When ordered Ge<sub>0.75</sub>Si<sub>0.25</sub>O<sub>2</sub> (space group P2/m, #10) (-1.6% strain applied along the [001] axis) is calculated with HSE06@PBE, the calculated band gap is 3.74 eV.

Experimentally, Ti2InC (P63/mmc) at ambient pressure has a band gap of 0 eV (a metal, no gap). We ran r2SCAN meta-GGA on Ti<sub>2</sub>InC MAX phase (at p = 12 GPa) and found that its calculated band gap is 0.00 eV.

When BaAl2HfO6 (space group P4/mmm) is calculated with HSE06@PBE, the calculated band gap is 3.84 eV.

We ran r2SCAN meta-GGA on Mo3 Nb1 (space group Cmmm, #65) and found that its calculated band gap is 0.00 eV.

Experiment gives unstrained Ge2Sb2Te5 (hexagonal, P-3m1) an optical gap of 0.5 eV. When hexagonal Ge<sub>2</sub>Sb<sub>2</sub>Te<sub>5</sub> (-2.4% biaxial strain in (0001), no Poisson relaxation) is calculated with DFT-LDA, the calculated band gap is 0.16 eV.

When C1 In2 Te1 (space group R3m, #160) (uniaxial ε_[0001] = +1.5%, ε<sub>⊥</sub> = 0) is calculated with DFT-LDA, the calculated band gap is 0.00 eV.

When HfSn3S6Se2 (space group Cm) is calculated with GLLB-SC, the calculated band gap is 1.17 eV.

When ZrVMn (space group Imma) is calculated with r2SCAN meta-GGA, the calculated band gap is 0.00 eV.

Measurements on In0.5Ga0.5N (alloy, wurtzite, P63mc) find a band gap of 1.75 eV (film, 295 K, optical absorption). We ran DFT-LDA on InGaN2 (space group P3m1) and found that its calculated band gap is 0.26 eV.

We ran LAK on ordered InAl<sub>0.5</sub>Ga<sub>0.5</sub>O<sub>3</sub> (space group Cm, #8) (+1.6% (001) biaxial strain) and found that its calculated band gap is 2.56 eV.

As measured, PbHfO3 (perovskite, Pbam) at ambient pressure has a band gap of 3.4 eV (optical measurement). We ran HSE06@PBE on cubic perovskite PbHfO<sub>3</sub> (at p = 4 GPa) and found that its calculated band gap is 3.52 eV.

Experiment gives Fe3Se4 (C2/m) a band gap of 0 eV (metallic, no gap). We ran HSE06 hybrid DFT on monoclinic Fe<sub>3</sub>Se<sub>4</sub> (antiferromagnetic order between adjacent (010) planes) and found that its calculated band gap is 0.00 eV.

When La2 Mo1 Sb1 Se2 (space group P-4m2, #115) (at p = 3 GPa) is calculated with DFT (PBE), the calculated band gap is 0.00 eV.

When SrCaRu2O6 (space group Imm2) (+1% uniaxial strain along [100]) is calculated with DFT (PBEsol), the calculated band gap is 0.00 eV.

When Cs1 F13 P4 (space group I-4, #82) (same cell size and shape as CsAs<sub>4</sub>F<sub>13</sub>) is calculated with PBE+D3(BJ), the calculated band gap is 4.70 eV.

When Na1 O9 Sb3 (space group P6/mmm, #191) is calculated with r2SCAN meta-GGA, the calculated band gap is 0.00 eV.